[MACE-MPA-0+D3(BJ) (machine-learned potential)] 2H-WSe2, ε = -3.6% along [0001], all other strain components zero (remark: without LO-TO splitting): highest zone-center phonon frequency = 295 cm-1; vs measured: unstrained WSe2 (P63/mmc): highest zone-centre phonon = 310 cm⁻¹ (resonant Raman scattering)
[MACE-MPA-0 (machine-learned potential)] TaSiCSn [Pmn21] (remark: doubtful: it relaxed to a cell whose proportions differ from the given one's by over 8%; without LO-TO splitting): highest zone-center phonon frequency = 708 cm-1
[r2SCAN meta-GGA] In4PN3 [P-43m] (remark: without LO-TO splitting): highest zone-center phonon frequency = 498 cm-1
[GGA-PBEsol] LiCaMg2 [P4/mmm], +3.6% biaxial strain parallel to (001), zero out-of-plane strain (remark: without LO-TO splitting): highest zone-center phonon frequency = 295 cm-1